Compound	Space group	System	Method	Remark	Result	measured
MoO12W3	Pm	-0.8% biaxial strain in the (001) plane	PET-MAD-S 1.6 (machine-learned potential)	-	atomic volume 14 Å^3/atom	-
Cl3I3Lu2	P-6	on the lattice of La2Cl3I3	HSE06	-	computed E_g (direct) 4.056 eV	-
BiTe4Tl3	I4/mmm	-	OFR2	-	atomic volume 32 Å^3/atom	-
GeS2	Pa-3	-	rev-vdW-DF2	-	atomic volume 18 Å^3/atom	GeS2 (I-42d): volume = 22.88 Å³/atom (diffraction)
HgTe2Zn	P3m1	+3% biaxial strain in the (11-20) plane	r2SCAN+SOC	-	elastic strain energy 13.33 meV/atom; mean in-plane normal stress in the tension-positive convention 2.217 GPa	-
S3SeZn4	Amm2	-	DD-RSH-CAM	-	computed band gap E_g 3.6 eV	-
CuO3Sr2	Immm	-	optB88-vdW	-	mean density of states in a window of roughly ±0.2 eV centred on E_F 0.124 states/eV per atom	-
FeO2	P42nm	-0.8% uniaxial strain along [100]	PBE0	-	net spin moment 0.0 μ_B/atom	-
α-AgGaO2	R-3m	-	r2SCAN	-	formation energy -1.5 eV atom⁻¹	-
CdS2Zn	P-4m2	+1.6% uniaxial strain along [001], other dimensions held	PBEsol	-	lowest zone-center optical phonon frequency (negative if imaginary) 68.65 1/cm	-
Nb2Fe	P-3m1	on the lattice of Nb2Ru	PBEsol	-	lowest zone-center optical phonon frequency (negative if imaginary) 144.1 1/cm	-
Ti4ZrN4	I4/m	on the lattice of Hf4ZrN4	SevenNet-l3i5 (machine-learned potential)	without LO-TO splitting	highest-frequency Γ mode without LO–TO splitting 464 1/cm	-
Hf2Mn	I4/mmm	-	HSE03+SOC	-	atomic volume 18 Å^3/atom	-
Nb5Ta2	I4/mmm	-	vdW-DF	-	mean density of states in a window of roughly ±0.2 eV centred on E_F 1.561 states/eV per atom	-
Heusler Co2FeSi	-	+1.5% biaxial strain in the (001) plane	r2SCAN	-	mass per unit volume 7.513 g/cm³; average nearest-neighbor distance 2.438 Å; shortest Si–neighbor distance in the first coordination shell 2.438 Å; longest center-to-vertex distance in the Si coordination polyhedron 2.438 Å; strain along the (001) plane normal -1.386 %	-
CdCu2SSe3Sn	Cm	-	HSE06	-	atomic volume 24 Å^3/atom	-
CaSc2Pd3	P4/mmm	-	PBEsol	-	lowest zone-center optical phonon frequency (negative if imaginary) 63.80 1/cm	-
Cu7Zn	Fm-3m	-	r2SCAN	-	computed band gap E_g 0.0 eV	-
PdSn2	Fm-3m	-3% uniaxial strain along [001]	revTPSS	doubtful	elastic strain energy 3.512 meV/atom	-
HfIn3Nb2Ti6	Cmmm	-2.4% biaxial strain in the (001) plane	HSE12+SOC	-	computed band gap E_g 0.0 eV	-
As2Nb	C2/m	+3% biaxial strain in the (100) plane	r2SCAN	-	lowest zone-center optical phonon frequency (negative if imaginary) 124.0 1/cm	-
chalcopyrite AlCuS2	-	-	HSE06	-	atomic volume 19 Å^3/atom	volume = 18.57 Å³/atom (diffraction)
Co3Fe2Ge	P-3m1	-	r2SCAN	-	computed band gap E_g 0.0 eV	-
Hf2RhTa3	R-3m	-	r2SCAN	-	basal-plane resistivity due to electron-phonon scattering at room temperature 26.21 μΩ·cm; e-ph resistivity at room temperature (I ∥ c) 15.16 μΩ·cm; electron-phonon coupling parameter 0.205; conduction-electron mean free path at room temperature 12.35 nm	-
B2 RuSi	-	-	r2SCAN	-	electron-phonon coupling parameter 0.147; conduction-electron mean free path at room temperature 45.19 nm	-
AgAuSn2	P4/mmm	-	r2SCAN	-	mean density of states in a window of roughly ±0.2 eV centred on E_F 0.405 states/eV per atom	-
Bi3Cs2RbSSe3Te2	P1	-	PBEsol	doubtful	m_h* (harmonic average over directions) 0.734 m0	-
AsZr2	P-62m	-	HSE06	-	lowest zone-center optical phonon frequency (negative if imaginary) 85.60 1/cm	-
Mg2Hf4CN	P-3m1	-	r2SCAN	-	mass per unit volume 9.230 g/cm³; average nearest-neighbor distance 2.486 Å; unit-cell parameter a 3.263 Å; unit-cell parameter c 15.39 Å; mean distance d_avg of the 3 nearest atoms from the Hf site 2.246 Å	-
LaPt2Sn	R-3m	-	PET-OMAD-S (machine-learned potential)	-	formation energy -0.9 eV atom⁻¹	-
BaRh2Sn	R-3m	+1.5% uniaxial strain along [0001], other dimensions held	HSE06	-	lowest zone-center optical phonon frequency (negative if imaginary) 55.25 1/cm	-
Bi2MgO4	C2/m	-	MACE-MPA-0 (machine-learned potential)	-	formation energy -1.8 eV atom⁻¹	-